When Ce2O2Se (No. 164) (in the Yb2O2Se lattice) is calculated with r2SCAN, the theoretical VBM–CBM gap is 0.00 eV. When SrSiN2 (No. 122) is calculated with DD-r2SCANH, the theoretical VBM–CBM gap is 5.40 eV. In the lab, SrSiN2 (P21/c) shows a band gap of 4.2 eV (powder, diffuse reflectance). When Ga3AlNAs3 (No. 156) is calculated with HSE06, the theoretical VBM–CBM gap is 0.00 eV. When MoWN2 (No. 187) is calculated with LDA, the theoretical VBM–CBM gap is 0.00 eV. We ran r2SCAN+SOC on MoVN (No. 156) (in the TiVN lattice) and found that its theoretical VBM–CBM gap is 0.00 eV. We ran r2SCAN on Ge3Si (P-4m2) (+1.5% uniaxial strain along [001]) and found that its theoretical VBM–CBM gap is 0.45 eV. When Ta2NbVS8 (No. 25) is calculated with rVV10, the theoretical VBM–CBM gap is 0.00 eV. When C49 TiSi2 (No. 63) ((100) plane strained biaxially by -2%) is calculated with PBEsol+DMFT, the theoretical VBM–CBM gap is 0.00 eV. Experiment gives unstrained TiSi2 (C49, Cmcm) a band gap of 0 eV (metallic, no gap). When Nb3Se2Te4 (No. 156) is calculated with r2SCAN+rVV10, the theoretical VBM–CBM gap is 0.00 eV. When InGa2B2P5 (No. 160) is calculated with WC (remark: doubtful: the gap is so narrow that the bands may be crossed or inverted), the theoretical VBM–CBM gap is 0.14 eV. We ran LDA on Cd4SnS3Se2 (No. 44) and found that its theoretical VBM–CBM gap is 0.00 eV. When WVSiGe3 (No. 38) is calculated with LDA, the theoretical VBM–CBM gap is 0.00 eV. When Cd2Hg2ZnSe5 (No. 160) ((10-10) plane strained biaxially by +2.4%) is calculated with LDA, the theoretical VBM–CBM gap is 0.00 eV. When Al2Se3 (No. 9) is calculated with HSE06, the theoretical VBM–CBM gap is 2.90 eV. When it is measured, the band gap is 3.1 eV (α, monoclinic). When In3AlAs2P2 (No. 25) is calculated with AM05, the theoretical VBM–CBM gap is 0.60 eV. We ran r2SCAN+SOC on ZnAu2Al (Cm) and found that its theoretical VBM–CBM gap is 0.00 eV. We ran LDA on CaPtO3 (Cmcm) and found that its theoretical VBM–CBM gap is 1.23 eV. We ran r2SCAN-L on AgInSO5 (C2/c) and found that its theoretical VBM–CBM gap is 1.86 eV. When chalcopyrite CdSiP2 ((100) plane strained biaxially by +1%) is calculated with HSE06, the theoretical VBM–CBM gap is 2.08 eV. In experiments on unstrained CdSiP2 (I-42d), the band gap is 2.2 eV. When Ta2CuAl5 (P4/mmm) is calculated with PBEsol+SOC, the theoretical VBM–CBM gap is 0.00 eV. When K2ZnCl4 (No. 139) is calculated with PBEsol, the theoretical VBM–CBM gap is 3.32 eV. When InAl3P2As2 (No. 38) is calculated with r2SCAN0, the theoretical VBM–CBM gap is 2.50 eV. We ran HSE06 on Rb2InLuS4 (No. 10) and found that its theoretical VBM–CBM gap is 2.54 eV. We ran r2SCAN+D3(BJ) on NbS2F2 (No. 2) (external pressure of 1 GPa) and found that its theoretical VBM–CBM gap is 1.78 eV.